| crystal | symmetry | system | expt. | method | result |
|---|---|---|---|---|---|
| CaIrInSn | Cmc2_1 | at 2 GPa | - | DFT (r2SCAN) | volume 21.8 Å³ per atom |
| LaPt2Zn2 | I4/mmm | - | - | DFT-PBEsol | bulk modulus 119 GPa |
| orthorhombic iodine | Cmce | - | band gap 1.3 eV | evGW0@r²SCAN | calculated smallest direct gap 2.816 eV |
| ZrPt4Se8Te2 | P3m1 | - | - | rVV10 | density of states within about 0.4 eV of the Fermi level 0.315 states/eV per atom; shear modulus (Hill average) 26.87 GPa; Young's modulus (Hill average) 67.77 GPa; elastic constant C11 132.4 GPa; elastic constant C12 42.04 GPa; elastic constant C13 28.51 GPa |
| HgPb4SSe4 | I4/m | - | - | DFT (r2SCAN) | calculated smallest direct gap 1.122 eV |
| La2TiZnAs2O2 | P-4m2 | +0.75% uniaxial strain along [100] | - | DFT (r2SCAN) | density of states within about 0.2 eV of the Fermi level 0.488 states/eV per atom; energy relative to the unstrained cell 0.462 meV/atom; uniaxial stress, positive in tension 0.979 GPa |
| Na2ZnSnSSe3 | Cm | - | - | DFT-PBEsol | formation energy -0.72 eV per atom |
| ordered PbS0.2Te0.8 | R-3m | - | - | MS2 | formation energy -0.39 eV per atom |
| Al2SSe2 | P-3m1 | - | - | rev-vdW-DF2 | volume 20.9 Å³ per atom |
| Nb6Fe7 | R-3m | at 4 GPa | - | DFT (r2SCAN) | density of states within about 0.4 eV of the Fermi level 0.918 states/eV per atom; spin polarisation near the Fermi level 4.25 %; largest spin moment on one atom 2.297 μB |
| Sc3VCo4 | R-3m | - | - | DFT-PBEsol | volume 13.9 Å³ per atom |
| Ag5FCl4 | I4/mmm | +1.2% biaxial strain in the (001) plane | - | DFT (r2SCAN) | lattice constant a 9.105 Å; lattice constant c 5.208 Å; density 5.385 g/cm³; mean distance to the nearest neighbour 2.535 Å; shortest distance from F to its first shell of neighbours 2.460 Å; longest distance from F to its first shell of neighbours 2.604 Å |